MACE-MPA-0 (machine-learned potential) predicts that CdIn2GeO6 (P-6m2) has a K0 of 81 GPa.
PET-OMat-S (machine-learned potential) gives In2AlSb3 (I-4m2) a K0 of 40 GPa.
Measurements on C (diamond, Fd-3m) find a bulk modulus of 443 GPa (polycrystal, CVD diamond). r²SCAN predicts that bct C (I4/mmm) has a K0 of 420 GPa.
GGA-PBE gives ordered Cd0.5Hg0.5Se (Pmn21) a K0 of 43 GPa.
PET-OMat-S+D3(BJ) (machine-learned potential) gives GaB3N2P2 (Imm2) a K0 of 56 GPa.
GGA-PBEsol predicts that In3Ga2AlP6 (C222) has a K0 of 75 GPa.
GGA-PBEsol gives NiSi2 (Fm-3m) a K0 of 159 GPa.
Experiment gives V (Im-3m) a bulk modulus of 158 GPa. GGA-PBE predicts that V (Im-3m) has a K0 of 183 GPa.
PET-OMAD-S (machine-learned potential) predicts that Al6P5As (P3m1) has a K0 of 80 GPa.
As measured, NbN (Fm-3m) has a bulk modulus of 292 GPa (single crystal, from measured single-crystal elastic constants). GGA-PBEsol gives NbN (Fm-3m) a K0 of 336 GPa.
PET-OMAD-S+D3(BJ) (machine-learned potential) gives KSnSb (P63mc) a K0 of 25 GPa.
In experiments on Ag (Fm-3m), the bulk modulus is 101.2 GPa (single crystal, from literature single-crystal elastic constants). LDA gives Ag a K0 of 135 GPa.
GGA-PBE predicts that LaSc3N4 (Cmmm) has a K0 of 167 GPa.
GGA-PBEsol predicts that C15 NaPt2 has a K0 of 142 GPa.
PET-OMAD-S (machine-learned potential) predicts that B3NP2 (Imm2) has a K0 of 202 GPa.
SevenNet-0 (machine-learned potential) predicts that MgHfTiO5 (Amm2) has a K0 of 149 GPa.
Experimentally, Pt (Fm-3m) has a bulk modulus of 277 GPa (fcc). GGA-PBEsol predicts that Pt (remark: doubtful) has a K0 of 284 GPa.
In experiments on SrCl2 (Fm-3m), the bulk modulus is 33.5 GPa (fluorite, 300 K, adiabatic, from single-crystal constants, pulse ultrasonic elastic constants). r²SCAN predicts that fluorite-type SrCl2 (Fm-3m) has a K0 of 38 GPa.
SevenNet-l3i5+D3(BJ) (machine-learned potential) predicts that W2Mo2S7Se (P3m1) has a K0 of 59 GPa.
AM05 gives Cd2AsCl (P3m1) a K0 of 29 GPa.
In the lab, GaAs (cubic, F-43m) shows a bulk modulus of 75 GPa. LDA predicts that wurtzite GaAs has a K0 of 76 GPa.
GGA-PBE predicts that ordered AlSb0.5As0.5 (P-4m2) has a K0 of 57 GPa.
GGA-PBEsol predicts that SnGeHfSiO8 (Imm2) has a K0 of 231 GPa.
PET-OMat-S (machine-learned potential) gives IrP3 (Im-3) (lattice parameters set to IrAs3 values) a K0 of 67 GPa.